Calculated properties

r2SCAN+rVV10 gives AuCu$_{3}$Pd$_{2}$(110) (No. 123) (6.4 Å slab) a density of states N(E) averaged over approximately E$_{F}$ ± 0.2 eV of 0.328 states/eV per atom.

SevenNet-l3i5 (machine-learned potential) gives ZrTaAlC (P63mc) an isotropic shear modulus μ (Hill approximation) of 70.06 GPa, a polycrystalline Young's modulus (Hill) of 180.8 GPa, an elastic tensor component C$_{11}$ of 234.7 GPa, an elastic tensor component C$_{12}$ of 101.4 GPa, an elastic tensor component C$_{13}$ of 99.87 GPa and an elastic tensor component C$_{33}$ of 223.9 GPa.

HSE06 gives Cl$_{4}$CrCs$_{2}$I$_{2}$In (No. 139) a calculated E$_{gap}$ of 1.49 eV.

r²SCAN gives a Cd$_{Cu}$ center in CuF$_{3}$ (No. 167) (1 out of 8) (remark: doubtful) a substitution energy of -0.93 eV.

Experiment gives AlNTi2 (P63/mmc) a = 2.994 Å (hexagonal H phase) and a density of 4.3 g/cm³. r²SCAN predicts that H-phase AlNTi$_{2}$ has a unit cell dimension a of 2.978 Å, a unit cell dimension c of 13.61 Å, a ρ$_{calc}$ of 4.345 g cm⁻³, a nearest-neighbor distance averaged over all atoms of 2.263 Å and a minimum interatomic distance of 2.077 Å.

HSE06 predicts that AlIn$_{2}$P$_{3}$ (No. 8) has a calculated E$_{gap}$ of 2.15 eV.

HSE06 predicts that a (10$\bar{1}$0)-oriented slab of PbYbZn (ca. 8 Å thick, outermost zinc exchanged for lithium) has a calculated E$_{gap}$ of 0.00 eV.

As measured, CdO (Fm-3m) has a volume of 12.94 Å³/atom (diffraction). r²SCAN gives CdO (No. 225) an average volume per atom of 13.2 Å³/atom.

r²SCAN predicts that a neutral vanadium-on-Si antisite (6-fold site) in SiTaV (No. 189) (27-atom cell, chemical potentials of the pure elements) has an energy of formation of 2.57 eV.

HSE06 gives orthorhombic perovskite InO$_{3}$Y(001) (8.2 Å slab) a calculated lowest direct band-gap energy E$_{dir}$ of 3.440 eV.

HSEsol predicts that Ba$_{2}$O$_{8}$Zr$_{3}$(110) (No. 12) (17.2 Å slab) has an ionization potential (IP) of 6.03 eV.

PBEsol+DMFT gives Bi substituting for Ti in Sr3Ti2RhO9 (P-3m1) (1 in 6) a maximum long-time d-shell magnetic moment in the paramagnetic phase of 0.504 μ_B and a max. d-shell μ$_{inst}$ of 1.288 μ_B.

r2SCAN+rVV10 predicts that a neutral Pd vacancy (site 3 of 5) in NbMnPd14 (P4/mmm) (32-atom cell) has a density of states N(E) averaged over approximately E$_{F}$ ± 0.4 eV of 0.933 states/eV per atom, an electron spin polarization in an energy window around E$_{F}$ of -6.70 %, a net spin magnetization integrated over the cell of 9.935 μ_B and a maximum local spin moment of 4.255 μ_B.

r²SCAN gives O$_{4}$SbTl (No. 65) (remark: doubtful: the gap is so narrow that the bands may be inverted) a directionally averaged hole effective mass (harmonic mean) of 1.691 m₀.

PBEsol predicts that a Co$_{Zn}$ center in GeO$_{3}$Zn ilmenite (12.5% Co doping) has a net spin magnetization integrated over the cell of 3 μ_B and a maximum local spin moment of 2.504 μ_B.

rMGGAC gives the (010) surface of SnSeTe (Pnma) (8.0 Å film) a calculated lowest direct band-gap energy E$_{dir}$ of 0.926 eV.